DFT results

NaCl-type iron mononitride was studied in PW91 (remark: not the ground state), where its magnetization M equals 1.07 μB/atom.

Within PBE, As10Fe10NaSr4 (I4/m) is found to have a magnetization M of 0.01 μB/atom.

NaO2V (C2/m) was studied in revPBE, where its magnetization M equals 0.00 μB/atom.

Within r2SCAN, Fe2SeTe (C222) is found to have a magnetization M of 0.00 μB/atom.

Experimentally, unstrained GdGe2Ru2 (I4/mmm) has a saturation moment per atom of 1.4 μB (in a saturating field, 2 K, vibrating-sample magnetometry). Within r2SCAN+rVV10, GdGe2Ru2 (I4/mmm) (-1% isotropic strain within the (001) plane) is found to have a magnetization M of 1.44 μB/atom.

Co2Ni3Cu2 (Cm) (+1.6% uniaxial strain along [001]) was studied in r2SCAN, where its magnetization M equals 0.79 μB/atom.

Within PBE, Co2FeMnNi4 (Pmm2) ([100] axis strained uniaxially by +1%) is found to have a magnetization M of 1.43 μB/atom.

CoSi4Ti3 (Pmmm) (at 16 gigapascals) was studied in RPBE, where its magnetization M equals 0.12 μB/atom.

Within HSE06, a 2D slab of BiBr6V (ε = +3% along the shortest lattice translation, zero transverse strain) is found to have a magnetization M of 0.25 μB/atom.

Within PBEsol, Pb2FeNbO6 (Pmm2) (spins alternating (010) planes) is found to have a magnetization M of 0.00 μB/atom.

BaErI2P (P-6m2) (at 6 gigapascals) was studied in r2SCAN, where its magnetization M equals 0.58 μB/atom.

CSiSnV (P3m1) was studied in PBEsol, where its magnetization M equals 0.77 μB/atom.

CoK4O3 (Cc) was studied in r2SCAN, where its magnetization M equals 0.38 μB/atom.

Within PBEsol, FeMnNi2P2 (Pmn21) is found to have a magnetization M of 0.52 μB/atom.

GeNdSi (Imma) (-4.5% isotropic strain within the (001) plane) was studied in PBE, where its magnetization M equals 1.15 μB/atom.

Al3Ru2Ti3 (Pmm2) ([100] axis strained uniaxially by -1.6%) was studied in PBE, where its magnetization M equals 0.03 μB/atom.

Within r2SCAN, Ca2O6VW (P21/c) is found to have a magnetization M of 0.00 μB/atom.

CsF7HfMn (Cmcm) was studied in r2SCAN, where its magnetization M equals 0.50 μB/atom.

In the lab, FeSi (phase not stated) shows a saturation moment per atom of 0.1 μB (5 K, disordered alloy, per Fe atom, magnetisation measurements). FeSi (iron monosilicide) (P63/mmc) (initial structure: NiAs type) was studied in LDA (remark: doubtful), where its magnetization M equals 0.04 μB/atom.

Within PBE, Co5B2Si (I4/mcm) is found to have a magnetization M of 0.28 μB/atom.

A 2D slab of ClNiO (in the CrOCl lattice) was studied in PBEsol, where its magnetization M equals 0.10 μB/atom.

Within PBE, AsNbNi (Pnma) is found to have a magnetization M of 0.00 μB/atom.

Se4VW (Cmmm) was studied in PBEsol, where its magnetization M equals 0.06 μB/atom.

Within PBE, C2Fe4In3 (P4/mmm) is found to have a magnetization M of 0.73 μB/atom.